Computed values

BiGeTe$_{3}$ in P$\bar{3}$1m, trigonal
functional: HSE06, on optB86b-vdW's cells
HSE06 gap's change for 1% of stretch in the plane: 15 meV

wurtzite-derived Zn$_{2}$PN$_{3}$
functional: r²SCAN
bulk modulus: 195 GPa

BaAg2Al3 in P6/mmm, compare: elements
functional: LDA
volume in LDA: 20.25 Å³ per atom
formation energy in LDA: -0.301 eV per atom

orthorhombic Ba3SnRuO7 in Cmcm, No. 63
functional: r²SCAN
largest atomic moment: 1.07 μB
magnetisation: 0.00 T
lead of parallel spins over the best other order: -11 meV per magnetic atom

Ti$_{6}$MnRu$_{5}$(112) in Immm, orthorhombic, NSP calculation
functional: r²SCAN
surface energy: 3.11 J/m²

TaVP in Pnma
functional: r²SCAN
volume: 13.8 Å³ per atom

SrCaCl2F2 in P4/nmm
functional: HSE06
calculated band gap: 6.92 eV

Nb2C in Pbcn
functional: r²SCAN
bulk modulus: 248 GPa

Na3GdCl6 in R-3
functional: r2SCAN+rVV10
remark: the magnetic order is undecided
largest atomic moment: 6.95 μB
magnetisation: 0.31 T
lead of parallel spins over the best other order: 0.0 meV per magnetic atom

Ba4Bi2O in I4mm
functional: r2SCAN+rVV10
shear modulus: 20 GPa
Young's modulus: 50 GPa

Ta$_{5}$Ga$_{3}$ in I4/mcm, tetragonal
functional: the RPA on the bulk modulus (on r2SCAN's orbitals)
bulk modulus by the RPA: 196 GPa

BaSc2(SeO3)4 in P-1
functional: r2SCAN+rVV10
net magnetic moment: 0.00 μB per atom

CoPd7 in I4/mmm
functional: r2SCAN+DMFT at 600 K with a fixed double counting
magnetic ions' share of the states at the poorer edge of the gap by DMFT, taken as 0 if there is no gap or a wide band sets it: 0.00 %

CdInAlSe$_{4}$ in I$\bar{4}$, tetragonal
functional: r²SCAN
volume: 28.0 Å³ per atom

AgBiSCl$_{2}$ in Cmcm, orthorhombic
functional: r2SCAN+rVV10
density: 5.89 g/cm³
energy above competing phases: -21 meV/atom
cohesive energy: 3.09 eV/atom

Fe2Ir3 in R-3m
functional: r²SCAN
largest atomic moment: 3.08 μB
magnetisation: 0.00 T
size of the spin polarisation at Fermi level: 0.00 %
lead of parallel spins over the best other order: -61 meV per magnetic atom

Ge2VO6 in C2/c
functional: DFT (HSE06)
band gap of the HSE06 run from which G0W0 starts: 2.85 eV

Sc$_{5}$Se$_{2}$(110) in C2/c, monoclinic
functional: r²SCAN
surface energy: 1.02 J/m²

LiCdCl$_{3}$ in P2$_{1}$/m, monoclinic
functional: r²SCAN
volume: 23.9 Å³ per atom

RaPd$_{2}$P$_{4}$ in I4/mmm, tetragonal, u: 2.1, j: 0.7, double counting: fixed, bands: pbesol, kelvin: 600
functional: PBEsol+DMFT at 600 K with U = 2.1 eV, J = 0.7 eV and a fixed double counting
magnetic ions' share of the states at the poorer edge of the gap by DMFT, taken as 0 if there is no gap or a wide band sets it: 0.00 %

Mg$_{3}$Se$_{2}$S in Cc, monoclinic
functional: r²SCAN
calculated band gap: 3.50 eV

Sc4AuCd3 in P4/mmm, (111) surface
functional: r²SCAN
surface energy: 1.32 J/m²

LiSi$_{3}$P$_{3}$(010) in Pbam, orthorhombic
functional: r²SCAN
ionization potential: 5.39 eV

stannite-type Cu$_{2}$ZnSiTe$_{4}$
functional: AMSET (on r2SCAN's bands)
mobility of electrons in the cell: 597.1 cm²/(V s)
mobility of holes in the cell: 290.7 cm²/(V s)

Hg3BeTe4 in P-43m
functional: r2SCAN+rVV10
density: 7.46 g/cm³
energy above competing phases: 28 meV/atom
cohesive energy: 2.22 eV/atom

ordered GaSb$_{0.25}$As$_{0.75}$ in P$\bar{4}$3m, cubic
functional: r2SCAN+rVV10
bulk modulus: 69 GPa

AgSn$_{2}$Te$_{3}$ in Immm, orthorhombic
functional: r²SCAN
bulk modulus: 50 GPa

AlSiCN in Pmm2, orthorhombic
functional: r2SCAN+rVV10
net magnetic moment: 0.00 μB per atom

NiPdSi2 in Pmc21
functional: r²SCAN
formation energy: -0.48 eV per atom

ordered In$_{0.75}$Ga$_{0.25}$As in P$\bar{4}$3m, cubic
functional: r2SCAN+rVV10
shear modulus: 16 GPa
Young's modulus: 39 GPa

TiSi2-type titanium digermanide
functional: r²SCAN
formation energy: -0.39 eV per atom

gray As in R-3m
functional: r2SCAN+rVV10
volume: 21.9 Å³ per atom
lab value: volume 21.52 Å³/atom (299 K, diffraction)